CrMn2Co (Fm-3m), biaxially strained by +0.8% in the (110) plane
functional: MEAM (force field)
volume: 12 Å3/atom

MgCd3S2Se2 (R3m)
functional: DFT-PBEsol
volume: 21 Å3/atom

PdPt4Ni3 (I4/mmm), biaxially strained by +0.5% in the (110) plane
functional: PBEsol+DMFT
calculated VBM–CBM gap: 0.0 eV

C10H10F6ClN2P (C2/m), [100], [010] shear strain component = +3%
functional: DD-RSH-CAM
remark: doubtful: the differences between the cells may be largely numerical noise or rounding
calculated direct band gap: 7.621 eV

W2Ti2S3Te5 (P3m1)
functional: rVV10
ΔHf: -0.5 eV per atom

CoFe2Si (Fm-3m)
functional: BEEF-vdW
volume: 11 Å3/atom

Zn2NiO3 (P-3m1)
functional: rigid-ion Morse (force field)
lowest zone-center optical phonon frequency (negative if imaginary): 138.2 1/cm

HfNbCS (P63mc)
functional: DFT (LDA)
electronic DOS in a window of about ±0.4 eV centered on the Fermi energy: 0.354 states/eV per atom

RbAuF4 (rubidium tetrafluoroaurate) (P4/mmm)
functional: DFT (r2SCAN)
electronic DOS in a window of about ±0.2 eV centered on the Fermi energy: 0.155 states/eV per atom

KH2I (P21/m)
functional: HSE06+D3(BJ)
calculated direct band gap: 5.463 eV

hexagonal ditantalum nitride (P-31m), biaxially strained by +0.75% in the (0001) plane
functional: DFT-PBEsol
volume: 13 Å3/atom

C7H3IN4 (P21), under an applied pressure of 4.5 GPa
functional: PET-OMAD-S+D3(BJ) (machine-learned potential)
volume: 10 Å3/atom
lab value: C7H3IN4 (P21) at ambient pressure: volume = 13.22 Å³/atom (100 K, diffraction)

Ti5Ir3 (Im-3m)
functional: PET-OMat-S (machine-learned potential)
volume: 15 Å3/atom

MgH12TeO9 (R3)
functional: DFT (LDA)
remark: doubtful: it includes the strain energy of another functional's geometry
ΔHf: -1.5 eV per atom

Cr3As2O8 (P-1)
functional: hybrid DFT (HSE06)
remark: not the ground state; doubtful: two programs disagree under PBEsol
largest on-site spin moment: 3.298 Bohr magnetons

KPdAu3C6N6 (P312)
functional: DFT (r2SCAN)
volume: 18 Å3/atom

Te2SbAsCl2 (Cm)
functional: OFR2
electron effective mass: 0.25 mₑ

Cu8In3Sn (R3m)
functional: PET-MAD-S 1.6 (machine-learned potential)
lowest zone-center optical phonon frequency (negative if imaginary): 46.76 1/cm

Sr2Pt4AgBi3 (P-4m2)
functional: DFT (r2SCAN)
ΔHf: -0.6 eV per atom

RuAlO4 (P21/c)
functional: DFT (r2SCAN)
ΔHf: -2.0 eV per atom

Mg3SnSe2Te2 (R3m)
functional: hybrid DFT (HSE06)
calculated VBM–CBM gap: 0.8 eV

Nb3MnSi2Sn2 (P-6m2)
functional: PET-OMat-S (machine-learned potential)
remark: without LO-TO splitting
highest phonon wavenumber at q = 0 (without LO–TO splitting): 421 1/cm

N-niobium pentoxide, biaxially strained by -1.2% in the (001) plane
functional: hybrid DFT (HSE06)
calculated direct band gap: 3.674 eV
elastic strain energy: 5.459 meV/atom
avg. in-plane stress (+ = tension): -5.251 GPa
lab value: unstrained Nb2O5 (orthorhombic, Pbam): band gap = 3.5 eV

CH5NS2 (Pc), under an applied pressure of 4 GPa
functional: DFT (r2SCAN)
calculated direct band gap: 1.452 eV

Cr5Ga2C3 (R-3m)
functional: PET-OMat-S (machine-learned potential)
volume: 11 Å3/atom

ScZrTaO6 (P42nm), [001], [110] shear strain component = +1.5%
functional: DFT (r2SCAN)
electron effective mass: 1.49 mₑ

post-perovskite MgGeO3 (Cmcm), at 4 GPa
functional: rigid-ion Morse (force field)
volume: 9 Å3/atom
lab value: MgGeO3 (C2/c) at ambient pressure: volume = 10.88 Å³/atom (293 K, diffraction)

Al4PAsSb2 (I-42m)
functional: r²SCANh
calculated direct band gap: 1.774 eV

Co4Ni3Ir (P2/m)
functional: SevenNet-l3i5 (machine-learned potential)
volume: 11 Å3/atom

Zr6GeSi (P-6m2)
functional: DFT-PBEsol
calculated VBM–CBM gap: 0.0 eV

MgErCu2 (Fm-3m)
functional: hybrid DFT (HSE06)
remark: not the ground state
net magnetic moment μ: 0.8 μB/atom

Cu10AlSn (P-62m)
functional: DFT (r2SCAN)
electronic DOS in a window of about ±0.4 eV centered on the Fermi energy: 0.291 states/eV per atom